Simulation summary

PtAgCu2 in P4/mmm by PET-OMAD-S (machine-learned potential) -> atomic volume 14 Å3/atom
HgAgNaTe$_2$ in P$\bar{4}$m2, No. 115 by PBEsol -> atomic volume 30 Å3/atom
Al$_2$CoRu in P4/mmm, No. 123, at a pressure of 3 GPa by PET-OMat-S (machine-learned potential) -> atomic volume 12 Å3/atom
Al$_2$SiO$_5$ in C2/c, No. 15 by PBEsol -> atomic volume 9 Å3/atom; vs measured: Al2SiO5 (P-1): volume = 9.14 Å³/atom (diffraction)
Au$_4$BN$_2$Cl in P4/mmm, No. 123 by PBEsol -> atomic volume 15 Å3/atom
Ag6ZnSi in Pmm2, +0.75% biaxial strain in the (001) plane by WC -> atomic volume 16 Å3/atom
Pb2HfTiO6 in Pmm2 by MACE-MPA-0 (machine-learned potential) -> atomic volume 14 Å3/atom
δ-niobium nitride by LDA -> atomic volume 10 Å3/atom; vs measured: volume = 10.57 Å³/atom (diffraction)
PbSiP$_2$ in P3m1, No. 156, at a pressure of 4 GPa by PBE+D3(BJ) -> atomic volume 23 Å3/atom
L10 CuAu in P4/mmm, No. 123, at a pressure of 1.5 GPa by PBE -> atomic volume 15 Å3/atom; vs measured: CuAu (P4/mmm) at ambient pressure: volume = 14.39 Å³/atom (diffraction)
SbTe in P-3m1 by PBE+D3(BJ) -> atomic volume 31 Å3/atom
Ru$_3$Ta in Pm$\bar{3}$m, No. 221 by PBE -> atomic volume 15 Å3/atom